DFT results

r²SCAN gives BaCuGa₃ in I4mm (in the unit cell of BaCuSn₃) a ρ0 × λ (∥ c) of 21.63 10⁻¹⁶ Ω m². HSE06 gives GeSiC₂ in P4̄m2 ((001) in-plane biaxial strain of +1%) a theoretical band-gap energy of 2.41 eV. PBEsol predicts that hexagonal La2O3 in P-3m1 (+2% uniaxial strain along [1-100]) (remark: without LO-TO splitting) has a top zone-centre optical mode of 439 cm⁻¹. Experimentally, unstrained La2O3 (P-3m1) has a highest zone-centre phonon of 408 cm⁻¹ (single crystal, Raman spectroscopy). HSE06 predicts that RbBaSbCl₆ in P312 (remark: without LO-TO splitting) has a top zone-centre optical mode of 242 cm⁻¹. r²SCAN predicts that Ni₅Tl in Cmmm (remark: doubtful: the result may have an error that comes from the set-up or the analysis) has a lowest optical-branch frequency at the BZ center (negative for an imaginary mode) of -150.4 cm⁻¹. LDA gives YScF₆ in Fm3̄m a Voigt-Reuss-Hill Poisson ratio ν_VRH of 0.327. r²SCAN predicts that In₃Ga₂AlAs₆ in P4̄m2 has an average volume per atom of 25.5 A^3/atom. r²SCAN predicts that TiNbVW in F4̄3m (at 4.5 GPa) (remark: without LO-TO splitting) has a top zone-centre optical mode of 247 cm⁻¹. HSE06 predicts that Ta4Mo in P-1 has a N(E) within ~0.4 eV of EF of 0.754 states/eV per atom. HSE06 predicts that MgB₂SiN₄ in I4̄2m has a theoretical direct gap Eg,dir of 4.302 eV. HSE06 gives Rb₃K₃OTe₂ in Fmm2 a theoretical band-gap energy of 2.11 eV. r²SCAN predicts that Ag₃BiS₄ in I4̄2m (remark: without LO-TO splitting) has a top zone-centre optical mode of 259 cm⁻¹. r²SCAN gives Ba₂Ga₃Si in P6/mmm ((112̄0) in-plane biaxial strain of -2%) (remark: without LO-TO splitting) a top zone-centre optical mode of 331 cm⁻¹. r²SCAN predicts that CsRb5OTe2 in Cm has a theoretical band-gap energy of 1.87 eV. HSE03+SOC predicts that La2AlSi2 in Immm has a theoretical band-gap energy of 0.00 eV. HSE06 gives LaAgSe₂ in P2/m a theoretical band-gap energy of 2.63 eV. PBEsol gives HfWRuC in P-6m2 an average volume per atom of 13.6 A^3/atom. HSE06 predicts that CaAl2Se4 in Cccm has a lowest optical-branch frequency at the BZ center (negative for an imaginary mode) of 41.99 cm⁻¹. r²SCAN gives ZrPtGa in P6₃/mmc an average volume per atom of 17.1 A^3/atom. PET-OMat-S (machine-learned potential) predicts that full-Heusler VMn₂Si (at 7.5 GPa) (remark: without LO-TO splitting) has a top zone-centre optical mode of 375 cm⁻¹. MACE-MPA-0 (machine-learned potential) gives Mg₄IrRhGe₂ in P6̄m2 an average volume per atom of 17.6 A^3/atom. PET-OMAD-S (machine-learned potential) predicts that cadmium indium sulfide in I4̄ has an arithmetic mean of the Voigt and Reuss shear moduli of 16.71 GPa, an E_VRH of 42.17 GPa, an elastic stiffness coefficient c11 of 41.15 GPa, an elastic stiffness coefficient c12 of 22.02 GPa, an elastic stiffness coefficient c13 of 23.75 GPa and an elastic stiffness coefficient c33 of 45.02 GPa. PBEsol+D3(BJ) predicts that In₄AsSb₃ in Pmm2 ((001) in-plane biaxial strain of +1%) has a theoretical band-gap energy of 0.00 eV. PET-OMat-S (machine-learned potential) gives Sn₂Si₃Ge₃ in Cm an average volume per atom of 25.3 A^3/atom. r²SCAN gives BaHOCl in P6₃mc a static k value of 6.8. PBEsol gives HfZrGe2O8 in I-4 a lowest optical-branch frequency at the BZ center (negative for an imaginary mode) of 148.0 cm⁻¹, a one-third of the trace of the high-frequency dielectric tensor of 4.864, a mean phonon thermal conductivity κph at a temperature of 300 K of 9.828 W m⁻¹ K⁻¹, a phonon thermal conductivity κph in the plane normal to c at 300 K of 11.03 W m⁻¹ K⁻¹, a c-axis component of the lattice thermal conductivity tensor at 300 K of 7.432 W m⁻¹ K⁻¹ and a lattice thermal conductivity (κxx + κyy + κzz)/3 at 300 K with one isotope per element of 9.934 W m⁻¹ K⁻¹. M11 predicts that half-Heusler TiPtSn in F-43m has a theoretical direct gap Eg,dir of 6.879 eV. MS-PBEl predicts that YZr2Rh in P4mm has a formation enthalpy of -0.37 eV per atom. PBEsol predicts that LiCdPS₄ in I4̄ has a formation enthalpy of -0.64 eV per atom. HISS gives MgCuInTe₂S in Cm an average electron effective mass of 0.17 mₑ. LDA predicts that Mg4RhAg in P4/mmm (at 3 GPa) has a N(E) within ~0.2 eV of EF of 0.281 states/eV per atom. PET-OMat-S (machine-learned potential) predicts that TiRhAs in P6̄2m (remark: without LO-TO splitting) has a top zone-centre optical mode of 270 cm⁻¹.